Calculated properties

We ran rVV10 on GeBi3GaTe7 (P3m1, no. 156) and found that its volume is 33.2 Å³/atom.
When an ultrathin sheet of bismuth chloride (BiCl3) (on the lattice of YCl3) is calculated with DFT-PBE, the electron affinity is 4.30 eV.
When HfZr3 (P-6m2, no. 187) is calculated with DFT (LDA), the energy of formation is 0.00 eV/atom.
When MgCuO2 (P-6m2, no. 187) is calculated with DFT-PBEsol (remark: without LO-TO splitting), the top optical phonon is 532 cm-1.
When Hf3ZrN2 (Immm, no. 71) is calculated with SevenNet-l3i5 (machine-learned potential), the shear modulus (Hill average) is 57.61 GPa, the Young's modulus (Hill average) is 155.8 GPa, the highest zone-centre vibration of the computed cell is 526.3 cm⁻¹ and the energy relative to the Amm2 order is 2.413 meV/atom.
When ZrBr4 (P2/c) (+3% biaxial strain in the (001) plane) is calculated with PET-OMat-S+D3(BJ) (machine-learned potential), the volume is 33.9 Å³/atom.
When an ultrathin sheet of GeSb2STe3 (+1.6% uniaxial strain along a shortest lattice vector, other dimensions held) is calculated with DFT-HSE06, the calculated smallest direct gap is 0.662 eV.
We ran DFT-PBEsol on Sc3In2N5 (I4/mmm, no. 139) (-1% biaxial strain in the (001) plane) and found that its lattice constant a is 3.181 Å, its lattice constant c is 22.97 Å, its density is 6.209 g/cm³, its mean distance to the nearest neighbour is 2.230 Å, its shortest distance from Sc to its first shell of neighbours is 2.197 Å and its longest distance from Sc to its first shell of neighbours is 2.313 Å.
When In3GaSe4 (P3m1) (-1% biaxial strain in the (0001) plane) is calculated with PBE+D3(BJ), the lattice constant a is 3.915 Å, the lattice constant c is 16.65 Å, the density is 5.486 g/cm³, the mean distance to the nearest neighbour is 2.603 Å, the shortest distance from In to its first shell of neighbours is 2.616 Å and the longest distance from In to its first shell of neighbours is 2.776 Å.
We ran DFT-PBEsol on Ba2ZrTiO6 (I4/mmm, no. 139) and found that its calculated band gap is 2.37 eV. Measurements on Ba2ZrTiO6 (alloy, Pm-3m) find a band gap of 3.3 eV (diffuse reflectance).
We ran DFT-PBEsol on SrCaGa2H2F8 (I4/mmm, no. 139) (+1% biaxial strain in the (100) plane) and found that its hole mass (harmonic mean over directions) is 7.274 m_e, its energy relative to the unstrained cell is 0.883 meV/atom and its mean in-plane stress, positive in tension is 1.467 GPa.
We ran DFT-r2SCAN on Ga2AlN2Sb (P3m1, no. 156) and found that its energy of formation is -0.50 eV/atom.
When Pb3Si3N8 (Pm, no. 6) is calculated with DFT-PBEsol, the volume is 13.8 Å³/atom.
When MnCo4Ni3 (P-4m2, no. 115) (+0.8% biaxial strain in the (100) plane) is calculated with DFT-PBEsol, the net moment is 1.36 μB/atom.
When cubic perovskite strontium hafnate is calculated with GW (G0W0@PBE), the calculated smallest direct gap is 5.823 eV. In the lab, SrHfO3 (Pnma) shows a band gap of 6.1 eV (film, spectroscopic ellipsometry).
We ran DFT-PBE on rhombohedral BTO (-1% uniaxial strain along [0001]) and found that its energy relative to the unstrained cell is 0.959 meV/atom and its uniaxial stress, positive in tension is -2.027 GPa.